Computed values

With GFN1-xTB (tight binding), we obtain for Ru (-1% biaxial strain in the (0001) plane) a minimum optical phonon frequency ω_min at the Γ point (imaginary modes negative) of 159.3 cm^-1.

With DFT (PBE), we obtain for antifluorite Na2S (Fm-3m) (+1.6% biaxial strain in the (001) plane, other dimensions held) (remark: without LO-TO splitting) a highest phonon wavenumber at q = 0 (without LO–TO splitting) of 185 cm^-1.

With DFT (PBEsol), we obtain for TaLiO3 (P4/mbm) a hole eff. mass (directional harmonic avg.) of 1.758 m0, a G_VRH of 106.8 GPa, a modulus of elasticity (Hill average) of 262.1 GPa, a C11 of 255.3 GPa, a C12 of 115.1 GPa and a C13 of 51.47 GPa. Measurements on TaLiO3 (R3c) find a Young's modulus of 200 GPa (approximate value). Measurements on TaLiO3 (trigonal, R3c) find a shear modulus of 92.02 GPa (298 K, Hill average of measured adiabatic single-crystal elastic constants).

Calculations on Y2Mg3P4 (P-43m) with DFT (PBE) yield a volume per atom of 27.0 A^3/atom.

With r2SCAN meta-GGA, we obtain for cubic CdS (F-43m) a computed band gap Eg of 1.53 eV. When it is measured, the band gap is 2.4 eV (sphalerite).

Calculations on ordered Ga0.5Al0.5N (P3m1) (-2.25% uniaxial strain along [0001]) with GW (G0W0@PBE) yield a computed direct gap Eg,dir of 4.189 eV.

With DFT (PBE), we obtain for AlInCu2O4 (P-3m1) a C33 of 406.8 GPa and a C44 of 26.43 GPa.

Calculations on TiW2GeSi5 (I4mm) with DFT (PBE) yield a volume per atom of 14.2 A^3/atom.

Calculations on P-AuBr with PBE+D3 yield a hole eff. mass (directional harmonic avg.) of 0.717 m0.

Calculations on SnPdNiAg (Amm2) with DFT (PBEsol) yield a crystallographic density Dx of 10.52 g/cc, a mean nearest-neighbor separation of 2.646 Å, an a of 4.313 Å, a b-axis lattice constant of 6.622 Å, a cell length c of 8.662 Å and an average distance from the Ni site to its 12 nearest neighbors of 2.818 Å.

With DFT (PBEsol), we obtain for GaAlInYO6 (R3) an electron effective mass of 0.32 m0.

With RPBE, we obtain for InGaSb2 (Pmmn) (at 4 GPa) a N(E) within ~0.2 eV of EF of 0.422 states/eV per atom.

With MACE-MPA-0+D3(BJ) (machine-learned potential), we obtain for BaPbCu4O4 (I-4m2) a volume per atom of 15.7 A^3/atom.

Calculations on wurtzite CdSe (P63mc) (-1.2% biaxial strain in the (0001) plane) with LDA (VWN) (remark: doubtful: the gap is so narrow that the bands may be inverted) yield an electron effective mass of 0.03 m0. When unstrained CdSe (P63mc) is measured, the electron mass is 0.13 m_e (mean value).

With WC, we obtain for a 2D sheet of GeSc2Te4 (+2.4% uniaxial strain along a shortest lattice vector) an EA of 4.56 eV.

Calculations on TiPbBa2O6 (Fm-3m) with DFT-LDA yield a computed direct gap Eg,dir of 1.529 eV.

With PW91, we obtain for ordered CdS0.375Se0.625 (C2/m) a volume per atom of 22.6 A^3/atom.

With optB88-vdW, we obtain for NbTaCN (P3m1) (+1.2% biaxial strain in the (0001) plane) a N(E) within ~0.2 eV of EF of 0.648 states/eV per atom.

Calculations on AlN with SevenNet-l3i5+D3(BJ) (machine-learned potential) yield a volume per atom of 10.4 A^3/atom. When AlN (P63mc) is measured, the volume is 10.43 Å³/atom (diffraction).

With rSCAN, we obtain for Co2AgPd (P2/m) (spins ferromagnetic) a computed band gap Eg of 0.00 eV.

Calculations on ordered Hf0.75Zr0.25O2 (Amm2) (+0.8% biaxial strain in the (100) plane) with DFT (PBEsol) yield a strain energy of 1.175 meV/atom and an average of the two in-plane principal stresses (tension taken as positive) of 2.363 GPa.

With HSE06@PBE, we obtain for a 2D sheet of InSbSeTe2 (remark: doubtful: the step to a band edge, which was taken from another method's bands, may not hold here) a valence band maximum below the vacuum level of 5.25 eV.

Calculations on ordered Ge0.125Si0.875 (P-43m) (-2.25% biaxial strain in the (001) plane, other dimensions held) with PET-OMat-S (machine-learned potential) yield a minimum optical phonon frequency ω_min at the Γ point (imaginary modes negative) of 114.5 cm^-1.

With DFT (PBEsol), we obtain for ordered PbS0.5Se0.5 (R-3m) (+0.5% biaxial strain in the (0001) plane) a strain energy of 0.303 meV/atom and an average of the two in-plane principal stresses (tension taken as positive) of 0.386 GPa.